Measurements on CuAl0.5Ga0.5Se2 (alloy) find a band gap of 2.21 eV (single crystal, 10 K, from A exciton series, wavelength-modulated reflectivity).
Task: estimate the PBEsol result for ordered CuAl₀.₅Ga₀.₅Se₂ (I-4).
Answer: calculated electronic band gap 0.5 eV

Task: estimate the PBEsol result for LuMn6Se8 (Fm-3m) (remark: not the ground state).
Answer: calculated electronic band gap 0.0 eV

Q: What does r²SCANh give for Hg3Zn5S6Se2 (P3m1)?
A: The calculated electronic band gap is 0.8 eV.

Task: estimate the evGW@r²SCAN result for HMnOBr (Cmc2₁).
Answer: calculated electronic band gap 5.1 eV

Experiment gives CdZn3O4 (alloy, P63mc) a band gap of 2.46 eV (film, near-band-edge luminescence).
Task: estimate the r²SCAN+D4 result for CdZn3O4 (R-3m) (+2% biaxial strain in the (0001) plane, other dimensions held).
Answer: calculated electronic band gap 0.7 eV

Q: What does HSE06 give for CdSn₂Pb₂S₅ (R3m)?
A: The calculated electronic band gap is 0.5 eV.

Q: What does HSE06 give for Pb5HgSe6 (C2/m) (-1.5% biaxial strain in the (001) plane)?
A: The calculated electronic band gap is 0.7 eV.

Q: What does PBEsol+DMFT give for RhMo₂S₂Se₄ (P3m1)?
A: The calculated electronic band gap is 0.0 eV.